- CdS [R3m], neutral S vacancy (site 2 of 4), 32-atom cell, Cd-rich: PET-OMat-S (machine-learned potential) formation energy E_f 1.37 eV
- Cs3PoSe [P-6], neutral Po vacancy (site 2 of 2), 30-atom cell: revTPSS (remark: doubtful: the moment doesn't fit the electron count, so bands are partly filled on this k-mesh) net spin magnetic moment per cell 1 Bohr magnetons, largest atomic spin magnetic moment 0.009 Bohr magnetons
- InGa5AlSb7 [Cm], neutral Ga vacancy (site 3 of 5), 42-atom cell: HSE calculated energy gap between occupied and unoccupied states 0.000 eV
- Rh2O3(II)-type aluminum(III) oxide, Te substituting for Al (Te_Al), dopant: Te, 12.5%: GW (G0W0@r2SCAN) calculated max. energy gap near E_F 1.613 eV, calculated energy gap between occupied and unoccupied states 1.491 eV [measured: undoped Al2O3 (sapphire, R-3c): band gap 9.25 eV]
- Ti7BiGa4N4 [Cm], close pair: OFR2 density of states within about 0.4 eV of the Fermi energy 0.463 states/eV per atom
- LaCu2BiO2Se2 [P4mm], Cd substituting for Bi, 1 in 4: r2SCAN+SOC (remark: doubtful: it includes the strain energy of another functional's geometry) ΔE_sub -0.22 eV
- Au1 Cl1 Rb2 [R3̄m], Br substituting for Cl (Br_Cl), site fraction 1/7: r²SCAN ΔE_sub 0.30 eV
- Ba2Au [I41/amd], Pt substituting for Au, 1 in 8: r²SCAN ΔE_sub -0.52 eV
- Cu1 Mn4 O8(100) surface [C2/m], 7.6 Å thick film: GGA-PBEsol ionization energy 4.46 eV
- As1 Fe1 Mn1 [P6̄2m]: PBEsol+DMFT maximum long-time d-shell magnetic moment in the paramagnetic phase 3.022 Bohr magnetons, largest instantaneous d-shell magnetic moment 3.284 Bohr magnetons
- Mo1 Pd1 Ti2 [P4/mmm], Cr substituting for Mo (Cr_Mo), site fraction 1/8: HISS density of states within about 0.4 eV of the Fermi energy 0.447 states/eV per atom
- GaAl3N3As [P3m1], (11-20) surface, 6.5 Å film: PET-OMAD-S (machine-learned potential) surface energy γ 0.85 J/m^2
- Ir5 Mo1 Ti4 [P4/mmm]: GGA-PBEsol C33 388.2 GPa, C44 95.03 GPa, Poisson's ratio ν_H in the Hill approximation 0.340, v_L (polycrystal) 5.248 km/s, aggregate shear-wave velocity V_S 2.586 km/s, elastic-constant Debye temperature T_D 353.8 K
- Cu2 Ge2 U1(100) surface [I4/mmm], 4.0 Å thick film: HSE work function Φ 4.41 eV
- AgTeO3 [P21/m]: HSE calculated max. energy gap near E_F 2.780 eV, calculated energy gap between occupied and unoccupied states 2.780 eV
- Ce1 Cu1 O1 S1 [P4/nmm]: HSE density of states within about 0.4 eV of the Fermi energy 0.001 states/eV per atom, largest atomic spin magnetic moment 0.906 Bohr magnetons
- Ac1 Cl4 K1 [P4/mmm]: HSE calculated max. energy gap near E_F 5.867 eV, calculated energy gap between occupied and unoccupied states 5.867 eV
- Hf1 S6 Ta1 Zr1 [P312]: HSE06+D3(BJ) density of states within about 0.4 eV of the Fermi energy 0.337 states/eV per atom
- lithium monoarsenide [P2₁/c]: DFT-LDA V/N 16.9 Å³/atom [measured: volume 18.01 Å³/atom (diffraction)]
- Ba4Ge2O [P21/m], Al substituting for Ge (site 1 of 2), 1 in 8: r²SCAN density of states within about 0.4 eV of the Fermi energy 0.384 states/eV per atom
- In4 Ir1 La1(001) surface [Pmma], 7.4 Å thick film: SOGGA work function Φ 3.43 eV
- Ag1 Au1 Cu1 In1(112̄0) surface [P3m1], 7.5 Å thick film: GGA-PBEsol work function Φ 4.37 eV
- Hg1 Te4 Zn3 [R3m], Al substituting for Zn (Al_Zn) (site 3 of 3), dopant: Al, 8.33%: GGA-PBEsol calculated max. energy gap near E_F 0.293 eV, calculated energy gap between occupied and unoccupied states 0.000 eV
- Ni3In [Pm-3m], Cd substituting for In, 1 in 8: r²SCAN density of states within about 0.4 eV of the Fermi energy 0.784 states/eV per atom, spin polarization near the Fermi level -51.84 %, net spin magnetic moment per cell 7.502 Bohr magnetons, largest atomic spin magnetic moment 0.370 Bohr magnetons
- D019 WIr₃, Mg substituting for Ir (Mg_Ir), site fraction 1/18: DFT-LDA density of states within about 0.4 eV of the Fermi energy 0.582 states/eV per atom
- Al1 O6 Sr2 Ti1 [Fm3̄m]: HSE density of states within about 0.4 eV of the Fermi energy 0.353 states/eV per atom
- barium fluorotitanate(112̄0) surface [R3̄m], 14.8 Å thick film: HISS+SOC calculated direct band gap 7.835 eV
- In4HgSeTe2 [P2/m]: vdW-DF-cx density of states within about 0.4 eV of the Fermi energy 0.384 states/eV per atom
- Fe3 Ir12 Mo1 [P4/mmm], Ni substituting for Ir (Ni_Ir) (site 4 of 5), dopant: Ni, 8.33%: HSE12 (remark: not the ground state) density of states within about 0.4 eV of the Fermi energy 0.428 states/eV per atom, spin polarization near the Fermi level 19.41 %, net spin magnetic moment per cell 13.63 Bohr magnetons, largest atomic spin magnetic moment 3.789 Bohr magnetons
- Ir3 Y2 Zn1 [R3̄m], Rh substituting for Ir (Rh_Ir), site fraction 1/12: TM density of states within about 0.4 eV of the Fermi energy 0.718 states/eV per atom
- Ge3 Si1 Te4 Ti2 Zr2 [Fmm2]: GGA-PBEsol (remark: doubtful: the cell and its end members may not have kept one structure) alloy formation enthalpy from the P4mm parent compounds ZrTiGe₂Te₂ and ZrTiSi₂Te₂ 7.026 meV/atom
- Cu2Sn2AsP2Sb [C2]: vdW-DF2 (remark: doubtful: it includes the strain energy of another functional's geometry) alloy formation enthalpy from the C2 parent compounds Cu₂Sn₂P₃Sb and Cu₂Sn₂As₃Sb -1.448 meV/atom